Calculated properties

(11-20) ordered Mg0.5Hg0.5Se surface in R3m, 6.4 Å thick film by DFT-PBEsol -> E_vac − E_VBM 5.6 eV
silica (SiO2) in Pna21, (100) facet, 5.1 Å thick film by RPBE -> E_vac − E_VBM 8.3 eV; vs experiment: SiO2 (amorphous): ionisation energy = 9.4 eV
(10-10) wurtzite aluminum nitride surface, 21.4 Å thick film by PBE+D3 (remark: doubtful: it includes the strain energy of another functional's geometry) -> E_surf 2.8 J m⁻²
ordered W0.5Mo0.5O3 in P4mm, neutral molybdenum monovacancy, 32 atoms per supercell by DFT-PBEsol -> mean outward relaxation of the nearest neighbours around the defect -0.141 angstrom, maximum atomic displacement in the host lattice 0.876 angstrom
WSSe in Imm2, sheet, 1 monolayer by PBE+D3(BJ) -> calculated direct band gap 1.690 eV; vs experiment: WSSe (alloy, P63/mmc): optical gap = 1.77 eV (1 layer, micro-photoluminescence peak)
(101) CuAl2-type NiTa2 surface, 5.6 Å thick film by DFT (LDA) -> calculated VBM–CBM gap 0.0 eV; vs experiment: bulk NiTa2 (C16, I4/mcm): band gap = 0 eV (a metal, no gap)
RuRhCo2 in P4/mmm, (110) surface, 3.7 Å film by DFT-PBE -> E_surf 2.4 J m⁻²
(111) L12 Rh3Hf surface, 6.8 Å thick film by AM05 (remark: doubtful: it includes the strain energy of another functional's geometry) -> E_surf 2.5 J m⁻²